Simulation summary

- MnNi6Ga (No. 123), uniaxial strain ∥ [001]: -2.4%: DFT-PBEsol a 3.561 Å, c lattice constant 6.819 Å, mass density 9.159 g/cc, average nearest-neighbor distance ⟨d_NN⟩ 2.461 Å, shortest bond length from Ni to its first coordination sphere 2.457 Å, longest Ni bond length in the first coordination shell 2.518 Å
- antiperovskite Ba3SnO (No. 221), at p = 6 GPa: DFT-r2SCAN a 5.261 Å, mass density 6.233 g/cc, average nearest-neighbor distance ⟨d_NN⟩ 2.849 Å, shortest bond length from Sn to its first coordination sphere 3.720 Å, longest Sn bond length in the first coordination shell 3.720 Å, (V − V_0)/V_0 -10.85 % [experiment: Ba3SnO (antiperovskite, Pm-3m) at ambient pressure: a = 5.448 Å]
- Rh3Co (No. 194): DFT-PBEsol a 5.298 Å, c lattice constant 4.255 Å, mass density 11.81 g/cc, average nearest-neighbor distance ⟨d_NN⟩ 2.609 Å
- C12H10P2Te2 (P1), at 6 GPa: rVV10 a 3.892 Å, length of lattice vector b 8.975 Å, c lattice constant 9.112 Å, mass density 2.886 g/cc, average nearest-neighbor distance ⟨d_NN⟩ 1.301 Å, shortest bond length from Te to its first coordination sphere 2.128 Å
- PbF2 (lead(II) fluoride) (No. 129): DFT-HSE06 a 3.820 Å, c lattice constant 6.547 Å, mass density 8.522 g/cc, average nearest-neighbor distance ⟨d_NN⟩ 2.534 Å [experiment: PbF2 (phase not stated): density = 8.44 g/cm³ (298 K)]
- Na2PdS2 (No. 36): DFT-PBEsol a 3.536 Å, length of lattice vector b 10.32 Å, c lattice constant 10.81 Å, mass density 3.645 g/cc, average nearest-neighbor distance ⟨d_NN⟩ 2.551 Å
- MnCO3 (manganese(II) carbonate) (No. 13), parallel spins: DFT-PBEsol a 3.787 Å, length of lattice vector b 4.775 Å, c lattice constant 6.035 Å, mass density 3.639 g/cc, average nearest-neighbor distance ⟨d_NN⟩ 1.461 Å [experiment: MnCO3 (rhodochrosite, R-3c): density = 3.7 g/cm³ (at STP)]
- Mn3Fe3Co2Ni2 (No. 99): DFT-PBEsol (remark: doubtful) a 2.435 Å, c lattice constant 17.53 Å, mass density 9.069 g/cc, average nearest-neighbor distance ⟨d_NN⟩ 2.433 Å
- TiPt2S5Se (No. 156), (0001) biaxial strain, ε = -1%: r2SCAN+D3(BJ) a 3.491 Å, c lattice constant 16.43 Å, mass density 6.486 g/cc, average nearest-neighbor distance ⟨d_NN⟩ 2.404 Å, shortest bond length from Ti to its first coordination sphere 2.414 Å, longest Ti bond length in the first coordination shell 2.560 Å
- LaNiO6Br (No. 149): DFT-HSE06 (remark: not the ground state) a 5.069 Å
- Zr2CrWTa4C8 (No. 2), (001) biaxial strain, ε = +1.5%: DFT-r2SCAN a 5.577 Å, length of lattice vector b 6.431 Å, c lattice constant 6.320 Å, mass density 11.16 g/cc, average nearest-neighbor distance ⟨d_NN⟩ 2.201 Å, shortest bond length from Ta to its first coordination sphere 2.158 Å
- CuInSn6 (R-3): DFT-r2SCAN a 6.897 Å, c lattice constant 15.11 Å, mass density 7.128 g/cc, average nearest-neighbor distance ⟨d_NN⟩ 2.715 Å, shortest bond length from Cu to its first coordination sphere 2.667 Å, longest Cu bond length in the first coordination shell 2.667 Å
- SnGe3 (No. 160), at p = 1.5 GPa: DFT-r2SCAN a 4.147 Å, c lattice constant 40.67 Å, mass density 5.538 g/cc, average nearest-neighbor distance ⟨d_NN⟩ 2.502 Å, shortest bond length from Sn to its first coordination sphere 2.576 Å, longest Sn bond length in the first coordination shell 2.633 Å
- ZrTi3O8 (Pm), +1.2% uniaxial strain along [010]: DFT-r2SCAN a 4.927 Å, length of lattice vector b 3.087 Å, c lattice constant 9.662 Å, mass density 4.101 g/cc, average nearest-neighbor distance ⟨d_NN⟩ 1.947 Å, shortest bond length from Ti to its first coordination sphere 1.880 Å
- Sn3Zr2SSe9 (P3m1), +1.5% uniaxial strain along [11-20]: HSE06+D3 a 3.786 Å, c lattice constant 31.39 Å, mass density 5.413 g/cc, average nearest-neighbor distance ⟨d_NN⟩ 2.668 Å, shortest bond length from Zr to its first coordination sphere 2.680 Å, longest Zr bond length in the first coordination shell 2.695 Å
- Nb4Co3Ni3Cu2 (No. 6), (001) biaxial strain, ε = +1.6%: DFT-r2SCAN a 4.856 Å, length of lattice vector b 7.797 Å, c lattice constant 4.778 Å, mass density 9.058 g/cc, average nearest-neighbor distance ⟨d_NN⟩ 2.495 Å, shortest bond length from Nb to its first coordination sphere 2.741 Å
- NbPt2SSe5 (No. 156), at p = 1 GPa: r2SCAN+D3(BJ) a 3.610 Å, c lattice constant 16.61 Å, mass density 8.062 g/cc, average nearest-neighbor distance ⟨d_NN⟩ 2.513 Å, shortest bond length from S to its first coordination sphere 2.410 Å, longest S bond length in the first coordination shell 2.410 Å
- Cr2Ir (No. 63), (001) biaxial strain, ε = +3%: DFT-r2SCAN a 2.749 Å, length of lattice vector b 14.17 Å, c lattice constant 3.989 Å, mass density 12.66 g/cc, average nearest-neighbor distance ⟨d_NN⟩ 2.496 Å, shortest bond length from Cr to its first coordination sphere 2.435 Å
- Co5Al (No. 189), (0001) biaxial strain, ε = +1%: DFT-PBEsol a 4.337 Å, c lattice constant 3.998 Å, mass density 8.203 g/cc, average nearest-neighbor distance ⟨d_NN⟩ 2.462 Å, shortest bond length from Al to its first coordination sphere 2.486 Å, longest Al bond length in the first coordination shell 2.504 Å
- chalcopyrite magnesium silicon nitride (No. 122), (001) biaxial strain, ε = -2.4%: DFT-PBEsol a 4.498 Å, c lattice constant 8.289 Å, mass density 3.185 g/cc, average nearest-neighbor distance ⟨d_NN⟩ 1.831 Å, shortest bond length from Si to its first coordination sphere 1.751 Å, longest Si bond length in the first coordination shell 1.751 Å [experiment: unstrained MgSiN2 (Pna21): density = 3140 kg/m³ (ceramic, 300 K)]
- Co3PdTe8 (No. 12): DFT-r2SCAN a 11.14 Å, length of lattice vector b 7.682 Å, c lattice constant 8.640 Å, mass density 7.590 g/cc, average nearest-neighbor distance ⟨d_NN⟩ 2.557 Å, β angle of the conventional unit cell 129.5 °
- CH2ClI (No. 33): r2SCAN+D3(BJ) a 8.005 Å, length of lattice vector b 4.648 Å, c lattice constant 21.27 Å, mass density 2.961 g/cc, average nearest-neighbor distance ⟨d_NN⟩ 1.435 Å, shortest bond length from Cl to its first coordination sphere 1.768 Å [experiment: a = 7.967, b = 4.87, c = 21.351 Å (180 K, diffraction, on the paper's own axes)]
- Cr3Fe (No. 63): DFT-r2SCAN (remark: doubtful) a 5.808 Å, length of lattice vector b 8.208 Å, c lattice constant 4.117 Å, mass density 7.168 g/cc, average nearest-neighbor distance ⟨d_NN⟩ 2.512 Å, shortest bond length from Fe to its first coordination sphere 2.514 Å
- MoSiC2 (No. 115): DFT-r2SCAN a 3.132 Å, c lattice constant 4.793 Å, mass density 5.230 g/cc, average nearest-neighbor distance ⟨d_NN⟩ 1.940 Å, shortest bond length from C to its first coordination sphere 1.906 Å, longest C bond length in the first coordination shell 2.041 Å
- CdZnS2 (P3m1): DFT-r2SCAN a 3.968 Å, c lattice constant 26.35 Å, mass density 4.473 g/cc, average nearest-neighbor distance ⟨d_NN⟩ 2.397 Å
- Au8InSn2 (No. 12), (001) biaxial strain, ε = -1.5%: DFT-PBEsol a 15.01 Å, length of lattice vector b 4.073 Å, c lattice constant 6.842 Å, mass density 15.69 g/cc, average nearest-neighbor distance ⟨d_NN⟩ 2.865 Å, shortest bond length from Au to its first coordination sphere 2.839 Å
- C10H7F2N3O (No. 2), at p = 2 GPa: HSE06+D3 a 4.597 Å, length of lattice vector b 9.501 Å, c lattice constant 10.05 Å, mass density 1.768 g/cc, average nearest-neighbor distance ⟨d_NN⟩ 1.184 Å, shortest bond length from N to its first coordination sphere 1.316 Å
- InGeTe3 (No. 162), (0001) biaxial strain, ε = +0.5%: r2SCAN+rVV10 a 7.187 Å, c lattice constant 7.194 Å, mass density 5.885 g/cc, average nearest-neighbor distance ⟨d_NN⟩ 2.636 Å, shortest bond length from Te to its first coordination sphere 2.583 Å, longest Te bond length in the first coordination shell 2.583 Å
- YMn2Co2 (No. 139), (110) biaxial strain, ε = +1%: DFT-r2SCAN (remark: doubtful) a 3.918 Å, c lattice constant 10.26 Å, mass density 6.680 g/cc, average nearest-neighbor distance ⟨d_NN⟩ 2.443 Å, shortest bond length from Y to its first coordination sphere 2.954 Å, longest Y bond length in the first coordination shell 3.227 Å
- In2Al3N5 (No. 12), (001) biaxial strain, ε = +1%: DFT-r2SCAN a 10.17 Å, length of lattice vector b 3.072 Å, c lattice constant 7.561 Å, mass density 6.176 g/cc, average nearest-neighbor distance ⟨d_NN⟩ 2.054 Å, shortest bond length from Al to its first coordination sphere 1.970 Å
- RuFe2AlC (No. 123), parallel spins: DFT-PBEsol a 3.734 Å, c lattice constant 3.991 Å, mass density 7.514 g/cc, average nearest-neighbor distance ⟨d_NN⟩ 2.047 Å
- Ti3TaTl2C2 (No. 156), at p = 1.5 GPa: DFT-r2SCAN a 3.149 Å, c lattice constant 14.16 Å, mass density 10.34 g/cc, average nearest-neighbor distance ⟨d_NN⟩ 2.351 Å, shortest bond length from C to its first coordination sphere 2.120 Å, longest C bond length in the first coordination shell 2.187 Å